How well do first-principles methods describe Sr2(C2HO4)2(C2O4)·2H2O (P21/c)?

Volume: calculated: r²SCAN 10.94 Å³/atom; r2SCAN+rVV10 10.69 Å³/atom | experiment: 10.95 Å³/atom (diffraction)